Computed values

crystal & symmetry & system & expt. & functional & remark & result \\
\hline
Pb3S2Te & No. 63 & - & - & r2SCAN+rVV10 & - & volume 29.0 Å³ per atom \\
K3SbTe4 & R3c & -1.6% uniaxial strain along [11-20] & - & PW91 & - & hole effective mass mh* harmonically averaged over directions 0.927 m0 \\
tetragonal GeO2 & - & P = 12 GPa & GeO2 (rutile-type, P42/mnm) at ambient pressure: highest zone-centre phonon = 873 cm⁻¹ (300 K, micro-Raman spectroscopy) & vdW-DF-cx & without LO-TO splitting & top zone-centre optical mode 875 cm^-1 \\
NaSbOSe & No. 160 & - & - & DFT (PBEsol) & - & volume 19.1 Å³ per atom \\
SnGeBi2Te5 & No. 8 & +3.6% [100] uniaxial strain & - & PET-MAD-S 1.6 (machine-learned potential) & - & elastic strain energy 4.847 meV/atom; uniaxial stress (+ tensile, − compressive) 0.902 GPa \\
Hf2TiP2O & No. 139 & - & - & rev-vdW-DF2+U & - & calculated E_gap 0.00 eV \\
PdBrCl & No. 9 & +1% [100] uniaxial strain & - & rev-vdW-DF2 & - & calculated direct gap Eg,dir 1.027 eV \\
NiPd3Ge4 & No. 6 & under biaxial strain of +1.2% in the (001) plane & - & DFT (PBE) & - & electronic density of states near the Fermi level (within about 0.2 eV) 0.275 states/eV per atom; elastic strain energy 2.190 meV/atom; half-trace of the in-plane stress tensor (compression negative) 1.831 GPa \\
Zr2CSn MAX phase & - & (0001) in-plane biaxial strain of +1.5%, no out-of-plane cell relaxation & - & PET-OMat-S (machine-learned potential) & - & elastic strain energy 7.331 meV/atom; half-trace of the in-plane stress tensor (compression negative) 4.159 GPa \\
NaMgAs & P4/nmm & +1.2% biaxial strain in the (001) plane & - & DFT (PBE) & - & calculated E_gap 0.93 eV \\
α-NaAlO2 & No. 166 & -1% [1-100] uniaxial strain & - & DFT (PBE) & - & calculated direct gap Eg,dir 4.773 eV \\
BaHfO2 & No. 160 & - & - & DFT (PBE) & doubtful & electronic density of states near the Fermi level (within about 0.2 eV) 0.235 states/eV per atom \\